Calculated properties

Crystal; Space group; Case; expt.; Functional; Remark; Volume [Å³ per atom]
orthorhombic AuAg2Cl3; Cmcm; -; -; GGA-PBEsol; -; 21.2
ZnTe; F-43m; -3% biaxial strain in the (110) plane; unstrained ZnTe (F-43m): volume = 28.22 Å³/atom (diffraction); bond-order (force field); -; 26.7
rhombohedral ordered Ta0.2Nb0.8P; R-3m; at a pressure of 12 GPa; -; MACE-MPA-0 (machine-learned potential); -; 14.4
tetragonal Li2PbNAs; P4/mmm; (001) biaxial strain, ε = -1%; -; MACE-MPA-0 (machine-learned potential); -; 16.1
trigonal MgGe2PbO5; P3m1; at a pressure of 0.5 GPa; -; rVV10; -; 14.9
monoclinic Sb6S2Se3Te4; Cm; -; -; PET-OMat-S+D3(BJ) (machine-learned potential); -; 28.2
RbZn2BO3F2; R32; -; -; AM05; -; 17.2
orthorhombic GeSi4C4Sn; Imm2; (001) biaxial strain, ε = +1%; -; LDA; -; 12.9
marcasite-type RuAs2; -; uniaxial strain ε = +0.75% along [010]; unstrained RuAs2 (Pnnm): volume = 16.61 Å³/atom (diffraction); SevenNet-l3i5 (machine-learned potential); -; 17.3
face-centered cubic Au; -; -; volume = 16.88 Å³/atom (293 K, diffraction); LAK; -; 19.3
TiSnS3Se; P3m1; +2.4% biaxial strain in the (0001) plane; -; PBE+D3(BJ); -; 21.8
tetragonal SnSeN2S; I-4m2; -; -; GGA-PBEsol; -; 15.4
orthorhombic ordered Hf0.2Ti0.8N; Immm; at a pressure of 2 GPa; -; GGA-PBE; -; 10.0
zincblende SnC; F-43m; -; -; optB88-vdW; -; 16.8
rhombohedral ZnGeN2; R3m; at a pressure of 15 GPa; ZnGeN2 (Pna21) at ambient pressure: volume = 11.40 Å³/atom (diffraction); GGA-PBEsol; -; 10.7
tetragonal Ag6InSi; P4/mmm; -; -; PET-OMAD-S (machine-learned potential); -; 16.9
rhombohedral CuInSe2; R3m; uniaxial strain ε = -1% along [11-20]; unstrained CuInSe2 (I-42d): volume = 24.30 Å³/atom (293 K, diffraction); PET-OMat-S (machine-learned potential); -; 25.2
Zr2GeSiO8; C2; -; -; rigid-ion Morse (force field); doubtful; 25.5
trigonal ordered Ga0.5Al0.5P; P3m1; at a pressure of 8 GPa; -; PET-OMAD-S (machine-learned potential); -; 18.7
cubic Tl2AgTiF6; Fm-3m; -; -; GGA-PBE; -; 18.6
orthorhombic Ga4As3Bi; Pmm2; -; -; CHGNet 0.3.0 (machine-learned potential); -; 25.9
BaSb2O6; P-31m; -2.4% biaxial strain in the (11-20) plane; unstrained BaSb2O6 (P-31m): volume = 15.59 Å³/atom (294 K, diffraction); PET-MAD-S 1.6 (machine-learned potential); -; 15.4
monoclinic HfSSe; P21/m; uniaxial strain ε = -1.6% along [001]; -; LDA; -; 21.9
cubic SrTi2SnO6; Fm-3m; -; -; GGA-PBEsol; -; 11.9